Simulation summary

We ran DFT (r2SCAN) on the (11-20) face of barium gold nitride Ba2AuN (space group R-3m) (slab thickness = 10.0 Å) and found that its ionization potential (IP) is 2.58 eV. We ran r2SCANh on As5Bi3Se12 (space group Pm) (remark: doubtful: it includes the strain energy of another functional's geometry) and found that its mixing enthalpy with respect to Pnma Bi2Se3 and Pnma As2Se3 is 24.38 meV atom⁻¹. We ran N12-SX on α-nickel molybdate (space group C2/m) and found that its theoretical widest DOS gap near the Fermi level E_F is 3.737 eV, its theoretical energy gap between occupied and unoccupied states is 3.737 eV and its maximum local spin moment is 1.695 Bohr magnetons. As measured, it has a band gap of 2.0 eV and an ordered moment of 1.62 μB (for Ni, 1.5 K, neutron powder diffraction). We ran hybrid DFT (HSE06) on a neutral copper interstitial in Mg2Pb2S3Se (space group Pm) (supercell size: 32 atoms) and found that its theoretical widest DOS gap near the Fermi level E_F is 1.220 eV and its theoretical energy gap between occupied and unoccupied states is 0.000 eV. We ran hybrid DFT (HSE06) on the (010) surface of Cd3Se2Te (space group Cc) (7.6 Å film) and found that its E_vac − E_CBM is 3.93 eV. We ran PBEsol+D3(BJ) on the (101) face of alpha-copper(I) tetrabromoaluminate (space group P-42c) (slab thickness = 5.0 Å) and found that its theoretical lowest direct bandgap is 3.311 eV. In the lab, bulk CuAlBr4 (P-42c) shows an optical gap of 4.39 eV (powder, diffuse reflectance onset). We ran DFT (PBEsol) on a (110) film of Ir2Co (about 9 Å thick ({100} on the underlying cubic axes)) and found that its a-axis lattice constant is 3.767 Å, its b lattice parameter is 10.87 Å, its mean nearest-neighbour (NN) spacing is 2.504 Å and its height difference Δz between the highest and lowest atoms is 7.392 Å. We ran DFT (PBEsol) on the (100) surface of MnVSb2O8 (space group Cmmm) (9.7 Å film) and found that its γ_surf is 0.49 J m⁻². When the barium calcium selenide Ba3CaSe4 (space group Cmmm) is calculated with PBEsol+D3(BJ), the theoretical bandgap is 1.77 eV. We ran DFT (r2SCAN) on the (110) face of intermetallic Sc5AuCu4 (space group P4/mmm) (slab thickness = 9.2 Å) and found that its DOS within ~0.2 eV of E_F is 0.892 states/eV per atom. We ran DFT (r2SCAN) on intermetallic MgY2Pd3Al4 (space group P-4m2) and found that its DOS within ~0.4 eV of E_F is 0.552 states/eV per atom. We ran r2SCAN+rVV10 on the (101) face of intermetallic Ta4Ir5Zn (space group P4/mmm) (slab thickness = 11.4 Å) and found that its electron work function is 4.40 eV. We ran hybrid DFT (HSE06) on a (010) film of As2SSc3 (thickness of about 8 Å, with substitution of the outermost Sc by Ga) (remark: doubtful) and found that its electron work function is 5.02 eV. When the (101) face of intermetallic Ti3FeRh2 (space group P4/mmm) (slab thickness = 5.6 Å) is calculated with DFT (r2SCAN), the γ_surf is 2.42 J m⁻². We ran DFT (PBEsol) on the (010) face of magnesium mercury zinc telluride MgHgZnTe3 (space group Cm) (slab thickness = 4.5 Å) and found that its γ_surf is 0.24 J m⁻². We ran hybrid DFT (HSE06) on intermetallic NiAg2CuIr3 (space group Cm) and found that its theoretical bandgap is 0.00 eV. When the (110) surface of HfTi3Si4 (space group Pmc21) (8.3 Å film) is calculated with DFT (r2SCAN), the mean nearest-neighbour (NN) spacing is 2.468 Å, the slab thickness between the outermost nuclei is 7.386 Å and the shortest interatomic distance is 2.360 Å. We ran rev-vdW-DF2 on a neutral H interstitial in 1T-CrTe2 (space group P-3m1) (27-atom cell, Cr-rich) and found that its E_form is 0.74 eV. When Ce2Cl2Ge (space group P-3m1) is calculated with rev-vdW-DF2+SOC, the magnetic moment is 0.35 Bohr magnetons per atom. We ran r2SCAN+D3(BJ) on Cl substituting for Se in GeSe2 (space group C2/m) (1 in 24) and found that its a-axis lattice constant is 11.04 Å, its b lattice parameter is 6.135 Å, its unit cell dimension c is 6.200 Å, its mean distance between the dopant and its 2 nearest neighbours is 2.451 Å and its volume change per atom is -0.908 %. When a neutral zinc antisite on the magnesium site (site 1 of 2) in magnesium cadmium zinc oxide Mg4CdZnO6 (space group C2/m) (24-atom cell, chemical potentials of the pure elements) is calculated with DFT-LDA (remark: doubtful: it includes the strain energy of another functional's geometry), the E_form is 2.69 eV. We ran BEEF-vdW on a neutral magnesium-site vacancy in magnesium scandium nitride MgSc3N (space group Pm-3m) (supercell size: 35 atoms) and found that its DOS within ~0.4 eV of E_F is 0.876 states/eV per atom. When a neutral tungsten-site vacancy (next to 7 Ta and 1 W) in intermetallic Ta13W3 (space group Amm2) (supercell size: 32 atoms) is calculated with r2SCAN+D3(BJ), the DOS within ~0.4 eV of E_F is 1.063 states/eV per atom. We ran hybrid DFT (HSE06) on a neutral Ge-on-P antisite in BaGeP2 (space group I-42d) (32-atom cell) and found that its theoretical widest DOS gap near the Fermi level E_F is 0.810 eV and its theoretical energy gap between occupied and unoccupied states is 0.000 eV. When a neutral oxygen self-interstitial in lithium strontium silver oxide LiSr2AgO4 (space group P4/mmm) (32-atom cell, chemical potentials of the pure elements) is calculated with hybrid DFT (HSE06) (remark: doubtful: it includes the strain energy of another functional's geometry), the E_form is 0.89 eV. We ran r2SCAN+SOC on a neutral germanium-site vacancy (site 11 of 12) in Ge12Si3Sn (space group P3m1) (64-atom cell, chemical potentials of the pure elements) (remark: doubtful: it includes the strain energy of another functional's geometry) and found that its E_form is 2.65 eV. We ran HISS on Mg9La16Y2 (space group Cm) (far pair) and found that its DOS within ~0.4 eV of E_F is 0.930 states/eV per atom. When the yttrium indium oxide YIn5O9 (space group Cm) is calculated with DFT-LDA (remark: doubtful: it includes the strain energy of another functional's geometry), the heat of formation is -2.22 eV per atom. We ran DFT (PBEsol) on a lutetium dopant on a strontium site in strontium peroxide (space group Cmcm) (substituted fraction x = 1/12) and found that its net magnetic moment of the simulation cell (spin only) is 1 Bohr magnetons and its maximum local spin moment is 0.464 Bohr magnetons. We ran DFT (r2SCAN) on a nickel dopant on a ruthenium site in intermetallic Sc4RuPd3 (space group P4/mmm) (substituted fraction x = 1/4) and found that its DOS within ~0.4 eV of E_F is 0.552 states/eV per atom. We ran DFT (PBEsol) on the (100) face of intermetallic MnCo4Ni4 (space group I4/mmm) (slab thickness = 11.1 Å) and found that its magnetic moment is 1.35 Bohr magnetons per atom. We ran DFT (r2SCAN) on Zn substituting for Hg (site 2 of 3) in CdHgSeTe (space group P1) (1 in 9) and found that its a-axis lattice constant is 4.495 Å, its b lattice parameter is 8.981 Å, its unit cell dimension c is 9.974 Å, its mean distance between the dopant and its 4 nearest neighbours is 2.541 Å and its volume change per atom is -1.342 %.